monoclinic Ga5AlNP5 in Pm, #6; PBEsol+D3(BJ); calculated widest gap near the Fermi level: 0.272 eV; calculated gap between filled and empty levels: 0.272 eV
monoclinic InGaN2 in Pc, #7, substitutional As impurity at the N site (As_N) (site 3 of 4), substituted fraction x = 1/16; DD-RSH-CAM; calculated widest gap near the Fermi level: 1.178 eV; calculated gap between filled and empty levels: 1.178 eV [experiment: In0.5Ga0.5N (alloy, wurtzite, P63mc): band gap 1.75 eV (film, 295 K, optical absorption)]
monoclinic SiO2 in Cc, #9, substitutional Br impurity at the O site (Br_O) (site 2 of 4), substituted fraction x = 1/24; HSE06; calculated widest gap near the Fermi level: 3.674 eV; calculated gap between filled and empty levels: 2.313 eV; net spin moment of the cell: 1 μB; largest spin moment on one atom: 0.134 μB [experiment: undoped SiO2 (P3221): optical gap 9.65 eV (low-loss EELS onset)]
trigonal Sn2Sb2STe4 in P-3m1, #164; HSE06; calculated widest gap near the Fermi level: 0.396 eV; calculated gap between filled and empty levels: 0.396 eV
orthorhombic BaVO3Cl in Pnma, #62, substitutional F impurity at the O site (F_O) (2-fold site), substituted fraction x = 1/24; HISS; calculated widest gap near the Fermi level: 4.029 eV; calculated gap between filled and empty levels: 4.029 eV; net spin moment of the cell: 1 μB; largest spin moment on one atom: 0.813 μB
orthorhombic Ga5AlP5Sb in Pmm2, #25; PBEsol; calculated widest gap near the Fermi level: 0.720 eV; calculated gap between filled and empty levels: 0.720 eV
TiRuAl2 in F-43m; HSE06; calculated widest gap near the Fermi level: 0.885 eV; calculated gap between filled and empty levels: 0.885 eV
orthorhombic MgVO3 in Cmcm, #63, substitutional Ni impurity at the Mg site (Ni_Mg), substituted fraction x = 1/6; HSE06; calculated widest gap near the Fermi level: 3.541 eV; calculated gap between filled and empty levels: 3.541 eV; net spin moment of the cell: 8 μB; largest spin moment on one atom: 1.728 μB
triclinic CoSeBr in P-1, #2, substitutional S impurity at the Se site (S_Se), substituted fraction x = 1/12; r2SCAN+rVV10; calculated widest gap near the Fermi level: 0.956 eV; calculated gap between filled and empty levels: 0.956 eV
wolframite-type GaTaO4, substitutional Hg impurity at the Ga site (Hg_Ga), substituted fraction x = 1/4; HSE06; calculated widest gap near the Fermi level: 3.293 eV; calculated gap between filled and empty levels: 0.507 eV; net spin moment of the cell: 1 μB; largest spin moment on one atom: 0.261 μB [experiment: undoped GaTaO4 (P2/c): band gap 4.61 eV (powder, diffuse reflectance)]
Cd3Zn5S2Te6 in Cm; r2SCAN+rVV10; calculated widest gap near the Fermi level: 0.767 eV; calculated gap between filled and empty levels: 0.767 eV
Rb2PtC4N4 in Imma, As substituting for N (2-fold site), 1 in 16; HSE06; calculated widest gap near the Fermi level: 3.517 eV; calculated gap between filled and empty levels: 3.517 eV
SbSeCl in P21/m, neutral Se-on-Cl antisite, 24-atom cell; HSE06+D3(BJ); calculated widest gap near the Fermi level: 1.268 eV; calculated gap between filled and empty levels: 0.000 eV
orthorhombic In2Ga3Al2Sb7 in Imm2, #44, neutral In antisite on the Al site (In_Al) (site 2 of 2), cell size N_atoms = 28; HSE12; calculated widest gap near the Fermi level: 1.042 eV; calculated gap between filled and empty levels: 1.042 eV
15R-SiC in R3m, #160, substitutional Mo impurity at the Si site (Mo_Si) (site 5 of 5), Mo doping level: 2.86%; r²SCAN; calculated widest gap near the Fermi level: 1.085 eV; calculated gap between filled and empty levels: 1.085 eV [experiment: undoped SiC (15R, R3m): band gap 3.0 eV (indirect)]
LiLaC2O6 in C2/c; r²SCAN; calculated widest gap near the Fermi level: 5.042 eV; calculated gap between filled and empty levels: 5.042 eV
rhombohedral NiB2SiO6 in R-3, #148, substitutional Fe impurity at the Ni site (Fe_Ni), substituted fraction x = 1/7; r2SCANh (remark: doubtful: the run may have ended in a false, metastable or unconverged electronic or spin state); calculated widest gap near the Fermi level: 3.274 eV; calculated gap between filled and empty levels: 0.000 eV
monoclinic CsGaSe2 in C2, #5, neutral Ga vacancy defect (Vac_Ga) (site 2 of 2), cell size N_atoms = 32; HSE06; calculated widest gap near the Fermi level: 1.861 eV; calculated gap between filled and empty levels: 0.053 eV; net spin moment of the cell: 1 μB; largest spin moment on one atom: 0.194 μB
rhombohedral ScZn3InO6 in R3m, #160, neutral Zn vacancy defect (Vac_Zn) (site 3 of 3), cell size N_atoms = 33; PBEsol; calculated widest gap near the Fermi level: 1.429 eV; calculated gap between filled and empty levels: 0.000 eV
monoclinic ZrO2, substitutional Pb impurity at the Zr site (Pb_Zr), substituted fraction x = 1/8; HSE06; calculated widest gap near the Fermi level: 3.748 eV; calculated gap between filled and empty levels: 3.748 eV [experiment: undoped ZrO2 (monoclinic, P21/c): band gap 5.83 eV (direct)]
ST12 Ge, substitutional Sn (Sn_Ge) (site 1 of 2), substituted fraction x = 1/48; GFN1-xTB (tight binding); calculated widest gap near the Fermi level: 0.734 eV; calculated gap between filled and empty levels: 0.734 eV
Mg2Pb2SnS5 in R3m; SOGGA; calculated widest gap near the Fermi level: 0.233 eV; calculated gap between filled and empty levels: 0.233 eV
trigonal Mg3Nb6O11 in P-3m1, #164, substitutional Re impurity at the Nb site (Re_Nb), substituted fraction x = 1/12; HSE06; calculated widest gap near the Fermi level: 0.964 eV; calculated gap between filled and empty levels: 0.964 eV
cubic NaIn2GaF6 in Fm-3m, #225, neutral Ga antisite on the Na site (Ga_Na), cell size N_atoms = 40; HSE06; calculated widest gap near the Fermi level: 3.267 eV; calculated gap between filled and empty levels: 3.267 eV
orthorhombic Ba2Ti13O22 in Cmce, #64; HSE06 (remark: doubtful: the cell isn't fully relaxed); calculated widest gap near the Fermi level: 0.345 eV; calculated gap between filled and empty levels: 0.345 eV
rhombohedral Sc6TeO12 in R-3, #148, substitutional Y impurity at the Sc site (Y_Sc), substituted fraction x = 1/12; HSE06; calculated widest gap near the Fermi level: 5.528 eV; calculated gap between filled and empty levels: 5.528 eV
zircon-type ScVO4 in I41/amd, Ta substituting for Sc, 1 in 6; HSE06; calculated widest gap near the Fermi level: 1.893 eV; calculated gap between filled and empty levels: 1.667 eV; net spin moment of the cell: 2 μB; largest spin moment on one atom: 0.747 μB [experiment: undoped ScVO4 (I41/amd): optical gap 3.49 eV (77 K, lowest band of the luminescence excitation spectrum)]
triclinic In2Al5GeSb6 in P1, #1, pair in the close arrangement; HSE06 (remark: doubtful); calculated widest gap near the Fermi level: 0.960 eV; net spin moment of the cell: 0.000 μB
HfS3 in P21/m; HSE06+D3(BJ); calculated widest gap near the Fermi level: 1.973 eV; calculated gap between filled and empty levels: 1.973 eV [experiment: band gap 1.95 eV]
tetragonal Al8NP7 in P-4m2, #115, neutral Al vacancy defect (Vac_Al) (next to 4 P), cell size N_atoms = 64; optB88-vdW; calculated widest gap near the Fermi level: 0.616 eV; calculated gap between filled and empty levels: 0.000 eV
monoclinic Ga4B3As7 in Cm, #8; HSE06; calculated widest gap near the Fermi level: 0.947 eV; calculated gap between filled and empty levels: 0.947 eV
rhombohedral In2PbMnCl6 in R-3, #148; HSE06; calculated widest gap near the Fermi level: 3.424 eV; calculated gap between filled and empty levels: 3.424 eV; largest spin moment on one atom: 4.560 μB